| compound | space group | system | measured | method | remark | result |
|---|---|---|---|---|---|---|
| SiC | P3m1 | +2% uniaxial strain along [0001] | unstrained SiC (3-layer polytype, F-43m): highest zone-centre phonon = 795 cm⁻¹ (Raman) | PBEsol | without LO-TO splitting | highest phonon wavenumber at q = 0 (without LO–TO splitting) 889 1/cm |
| In3P2Sb | #156 | - | - | r²SCAN+D3(BJ) | - | atomic volume 28.3 Å^3/atom |
| CaPdF4 | #140 | - | - | PBE | - | calculated lowest direct band-gap energy E_dir 0.905 eV |
| palmierite-type Ba3Nb2O8 | R-3m | +1.8% shear strain between [0001] and [1-100] | - | PBEsol | - | E(ε) − E(0) 0.367 meV per atom; shear stress σ_s 0.388 GPa |
| Ge2Ga2Se5 | #164 | at p = 6 GPa | - | rev-vdW-DF2 | - | relative change in volume ΔV/V_0 -9.503 % |
| tetragonal VIr | - | - | volume = 14.00 Å³/atom (diffraction) | PBE | - | atomic volume 13.9 Å^3/atom |
| TiS2 | #164 | (0001) in-plane biaxial strain of +3%, no out-of-plane cell relaxation | - | LDA (VWN) | - | ⟨v_F⟩ 2.814 10⁵ m/s |
| In4GaAlN6 | #156 | - | - | GFN1-xTB (tight binding) | - | bulk modulus 83 GPa |